Calculated properties

| Compound | Symmetry | System | Theory | Remark | Result | expt. |
|---|---|---|---|---|---|---|
| CoHfNi₂Si₄ | Pm, no. 6 | +2% uniaxial strain along [100] | PBEsol | - | average DOS within approximately ±0.2 eV of the Fermi level 0.416 states/eV per atom; E_strained − E_unstrained 1.496 meV/atom; uniaxial tensile stress (negative in compression) 2.113 GPa | - |
| CdHgSeTe | Pmm2, no. 25 | -1% biaxial strain in the (001) plane | r²SCAN+rVV10 | - | E_strained − E_unstrained 0.795 meV/atom; half-trace of the in-plane stress tensor (compression negative) -0.389 GPa | - |
| HfN₃Nb₂ | P2/m, no. 10 | at 15 GPa | PBEsol | - | theoretical energy gap 0.00 eV | - |
| HfO₄Pb | P4̄m2, no. 115 | at 5 GPa | PBEsol | - | theoretical E_g (direct) 0.883 eV | - |
| C₂Si₃Sn | I4̄m2, no. 119 | at 10 GPa | PBE | - | lattice parameter a 2.981 angstrom; lattice parameter c 19.24 angstrom; density 4.408 g/cc; average distance from each atom to its closest neighbor 2.040 angstrom; shortest Si–neighbor distance in the first coordination shell 1.849 angstrom; largest Si–ligand distance in the first coordination shell 1.856 angstrom | - |
| WMoS3Se | P3m1 | +3% biaxial strain in the (0001) plane | HSEsol | - | theoretical energy gap 0.97 eV | - |
| ReCrO4 | Immm | - | MACE-MPA-0 (machine-learned potential) | - | incompressibility 208 GPa | - |
| SiSn | P63mc | - | PBE | - | mean atomic volume 28.2 Å3/atom | - |
| B1 PbSe | - | +1.6% uniaxial strain along [110], other dimensions held | PBEsol | - | average distance from each atom to its closest neighbor 3.052 angstrom; shortest Se–neighbor distance in the first coordination shell 3.052 angstrom; largest Se–ligand distance in the first coordination shell 3.076 angstrom | - |
| BrNbSb | P3m1, no. 156 | - | rev-vdW-DF2 | - | average DOS within approximately ±0.2 eV of the Fermi level 0.790 states/eV per atom; ⟨v_F⟩ 3.289 10⁵ m/s | - |
| O₂Si | I4₁/amd, no. 141 | - | PBE | - | relative energy E_rel (reference: C2 structure) 201.6 meV/atom | - |
| B2 NbRu | Pm-3m | - | PBE+rVV10L | doubtful: it includes the strain energy of another functional's geometry | formation energy -0.12 eV per atom | - |
| CuInSe₄Zn₂ | I4̄2m, no. 121 | at 0.5 GPa | PET-MAD-S 1.6+D3(BJ) (machine-learned potential) | - | frequency of the lowest Γ-point optical mode (negative values denote imaginary frequencies) 61.58 cm-1 | - |
| AlMn | Pm3̄m, no. 221 | on the lattice of MnRh | PET-OMat-S (machine-learned potential) | without LO-TO splitting | highest Γ-point phonon frequency 288 cm-1 | - |
| BaBiHg | P6̄m2, no. 187 | - | PBE | without LO-TO splitting | highest Γ-point phonon frequency 100 cm-1 | - |
| Cu₂PbS₄Zn | I4̄, no. 82 | - | HSE06 | - | theoretical energy gap 0.00 eV | - |
| S₃SeSn₂ | Pmc2₁, no. 26 | -1.2% uniaxial strain along [010] | LDA | doubtful | conduction-band effective mass 0.31 m₀ | - |
| K2Co2Nb4O13 | C2/m | - | PBE+U | - | largest on-site spin moment 2.720 μ_B | - |
| L10 AuCu | P4/mmm, no. 123 | - | EAM (force field) | doubtful: it relaxed to a cell whose proportions differ from the given one's by over 8% | mean atomic volume 14.4 Å3/atom | volume = 14.39 Å³/atom (diffraction) |
| CoNi₃Si₈ | R3̄m, no. 166 | +2.25% shear strain between [1-100] and [11-20] | SevenNet-0 (machine-learned potential) | - | E_strained − E_unstrained 0.495 meV/atom; shear component of the stress tensor 0.537 GPa | - |
| PtRu | R3̄m, no. 166 | +1% biaxial strain in the (0001) plane, other dimensions held | r2SCAN | - | average distance from each atom to its closest neighbor 2.738 angstrom; shortest Pt–neighbor distance in the first coordination shell 2.738 angstrom; largest Pt–ligand distance in the first coordination shell 2.763 angstrom | - |
| ClI₂K₃ | P3̄m1, no. 164 | - | PBEsol | without LO-TO splitting | highest Γ-point phonon frequency 151 cm-1 | - |
| CGe | Cm, no. 8 | - | PBEsol | - | formation energy 0.70 eV per atom | - |
| As₂Ga₅In₂Sb₅ | Cm, no. 8 | +1% biaxial strain in the (100) plane | PET-OMat-S (machine-learned potential) | - | E_strained − E_unstrained 1.631 meV/atom; half-trace of the in-plane stress tensor (compression negative) 0.869 GPa | - |